Ta3N5 (Cmcm): theory against experiment

Density. Calculations give 10.19 g/cm³ with HSE06+D3, 10 g/cm³ with r²SCAN+rVV10, 9.95 g/cm³ with r²SCAN, 9.769 g/cm³ with PBE, 10 g/cm³ with HSE06, 10 g/cm³ with r²SCANh and 10.03 g/cm³ with PBEsol. In the lab it is 9.85 g/cm³.

Volume. Calculations give 12.7 Å³/atom with MS2, 13.24 Å³/atom with rVV10, 12.7 Å³/atom with r²SCAN+D3, 13.04 Å³/atom with SevenNet-l3i5 (machine-learned potential), 12.79 Å³/atom with r²SCAN, 12.66 Å³/atom with AM05, 12.62 Å³/atom with r²SCAN0, 12.72 Å³/atom with HSE06, 12.5 Å³/atom with PET-OMAD-S+D3(BJ) (machine-learned potential), 12.87 Å³/atom with rev-vdW-DF2, 13 Å³/atom with PBE, 12.69 Å³/atom with PBEsol, 12.74 Å³/atom with revPBE+D3 and 12.44 Å³/atom with LDA. Experiment gives 12.73 Å³/atom (diffraction).

Formation energy. Calculations give -1.274 eV/atom with r²SCAN, -0.984 eV/atom with BEEF-vdW, -1.136 eV/atom with HSE06+D3, -1.11 eV/atom with PET-OMat-S (machine-learned potential), -1.212 eV/atom with SCAN, -1.122 eV/atom with MACE-MPA-0 (machine-learned potential), -1.164 eV/atom with PBE0, -1.327 eV/atom with r²SCAN+D4, -1.039 eV/atom with PBE, -1.06 eV/atom with the RPA on formation and cohesion (on r²SCAN's orbitals), -1.09 eV/atom with BLYP, -1.074 eV/atom with PBE+D3, -1.234 eV/atom with HSEsol and -1.149 eV/atom with HSE06. Measurements give -849.8 kJ/mol, or -1.101 eV/atom (formation enthalpy, powder, high-temperature oxide melt drop solution calorimetry).